DFT results

We ran PBE on V2SeS in Pmmn (biaxial ε∥ = -1.6%, (010) plane) and found that its theoretical energy gap is 0.0 eV.
When Ge4Si in Imma is calculated with PBE, the volume is 23 A^3/atom.
We ran LAK on Ti2NTe in Pmm2 (on the lattice of Hf2NTe) and found that its magnetic moment is 0.3 μ_B/atom.
We ran HSE06 on chalcopyrite copper aluminum selenide in I-42d and found that its theoretical direct band gap is 2.114 eV. Experimentally, it has a band gap of 2.7 eV (chalcopyrite, 298 K).
We ran PBEsol on HfV3Si8 in Amm2 (-0.75% uniaxial strain along [001]) and found that its volume is 13 A^3/atom.
When SnWO5 in Pm (+1.2% [100] uniaxial strain) is calculated with PBE, the volume is 14 A^3/atom.
When vanadium(IV) oxide(R) (ε = +3% along [100], all other strain components zero) is calculated with PBEsol, the magnetic moment is 0.3 μ_B/atom.
When rutile magnesium difluoride (biaxial ε∥ = +0.5%, (001) plane) is calculated with PET-MAD-S 1.6+D3(BJ) (machine-learned potential), the volume is 11 A^3/atom. Experimentally, unstrained MgF2 (P42/mnm) has a volume of 10.88 Å³/atom (diffraction).
We ran GFN1-xTB (tight binding) on SnSi9 in I-4 and found that its hole effective mass mh* harmonically averaged over directions is 0.274 m0, its polycrystalline shear modulus in the Voigt-Reuss-Hill approximation is 43.45 GPa, its Young's modulus E in the Hill approximation is 111.5 GPa, its elastic constant C11 is 135.4 GPa and its elastic constant C12 is 56.50 GPa.
We ran PBE on Sb2AlAs3 in I-4m2 and found that its crystal density is 4.667 g cm⁻³, its average nearest-neighbor distance is 2.641 Å, its cell length a is 4.091 Å, its unit-cell edge length c is 21.05 Å and its mean distance between the antimony site and the 4 closest atoms is 2.812 Å.
We ran SevenNet-0 (machine-learned potential) on zinc-blende InP in F-43m (-3% biaxial strain in the (001) plane) (remark: without LO-TO splitting) and found that its top zone-centre optical mode is 274 1/cm. As measured, unstrained InP (zincblende, F-43m) has a highest zone-centre phonon of 308.2 cm⁻¹ (4.2 K, quoted from earlier work).
We ran PBE+D3(BJ) on Bi2SbTe3 in P3m1 (+1.2% uniaxial strain along [1-100]) and found that its volume is 33 A^3/atom.